compound & symmetry & functional & mean atomic volume [Å³/atom] & lab value \\
\hline
AsVO$_4$ & I4$_1$/amd & PET-OMAD-S (machine-learned potential) & 11.9 & - \\
MgTe (magnesium telluride) & F$\bar{4}$3m & Hartree-Fock+SOC & 35.6 & MgTe (P63mc): volume = 32.42 Å³/atom (diffraction) \\
Ag$_2$Al$_2$SSe$_3$ & C2 & OFR2 & 23.1 & - \\
In$_3$Ga$_2$As$_2$P$_3$ & R3m & HSE06 & 24.6 & - \\